Simulation summary

ordered Mo₃Ge₀.₅Si₀.₅ (Pm3̄) was studied in DFT-r2SCAN, where its mean atomic volume equals 14.8 Å³ per atom. Sc2InC (R-3m) was studied in SevenNet-0 (machine-learned potential), where its mean atomic volume equals 18.8 Å³ per atom. BeGe₂MgP₄ (I4̄) (biaxially strained by -2% in the (110) plane) was studied in DFT-r2SCAN, where its mean atomic volume equals 19.2 Å³ per atom. As measured, unstrained BP (F-43m) has a volume of 11.77 Å³/atom (diffraction). zinc-blende BP (F4̄3m) (biaxially strained by -1% in the (110) plane) was studied in PET-OMat-S (machine-learned potential), where its mean atomic volume equals 11.5 Å³ per atom.